DFT results

With HSE06 hybrid DFT, we obtain for K2InCl3 (Immm) a calculated band gap of 3.94 eV.
With HSE06 hybrid DFT, we obtain for monoclinic Sn₃Pd₃Cu₅ (Cm) a calculated band gap of 0.00 eV.
Calculations on cubic SnPd₂Y(1 1 0) surface (Fm3̄m) (9.5 Å film) with r2SCAN meta-GGA yield a calculated band gap of 0.00 eV. Experiment gives bulk SnPd2Y (Fm-3m) a band gap of 0 eV (a metal, no gap).
Calculations on monoclinic NbRhO₄ (P2/c) with BEEF-vdW yield a calculated band gap of 0.50 eV.
With HSE06 hybrid DFT, we obtain for the (100) surface of Mg5S4Se (I4/mmm) (5.6 Å film) a calculated band gap of 0.80 eV.
With WC, we obtain for the (010) surface of orthorhombic-I HfO2 (Pbca) (15.0 Å film) a calculated band gap of 3.84 eV. When HfO2 (phase not stated) is measured, the band gap is 5.6 eV (approximate, gate dielectric).
Calculations on Ti2Nb2C3N (R-3m) with r²SCAN+SOC yield a calculated band gap of 0.00 eV.
Calculations on rhombohedral Zn₂HgMgS₄(112̄0) surface (R3m) (3.9 Å film) with HSEsol yield a calculated band gap of 3.56 eV.
Calculations on orthorhombic AgScSe₂(0 0 1) surface (P2₁2₁2₁) (13.1 Å film) with HSE12s yield a calculated band gap of 1.83 eV.
Calculations on monoclinic RhIr₂CoY₂ (C2/m) with SOGGA11 yield a calculated band gap of 0.00 eV.
With HSE06 hybrid DFT, we obtain for tetragonal ScY₄La₄(1 0 1) surface (I4/mmm) (9.1 Å film) a calculated band gap of 0.00 eV.
With rMS-RPBEl, we obtain for the (11-20) surface of TaNiCu (P-6m2) (6.2 Å film) a calculated band gap of 0.00 eV.
Calculations on tetragonal PtTiSr₂O₆(1 0 0) surface (I4/m) (5.5 Å film) with HSE06 hybrid DFT yield a calculated band gap of 2.17 eV.
With HSE06 hybrid DFT, we obtain for hexagonal ordered CaMg₁.₅Zn₀.₅ (P6₃/mmc) a calculated band gap of 0.00 eV.
With HSEsol+SOC, we obtain for tetragonal bismuth antimonate (I4₁/a) a calculated band gap of 3.51 eV.
With r2SCAN meta-GGA, we obtain for monoclinic PdPtBa₂(0 1 0) surface (P2₁/m) (9.2 Å film) a calculated band gap of 0.00 eV.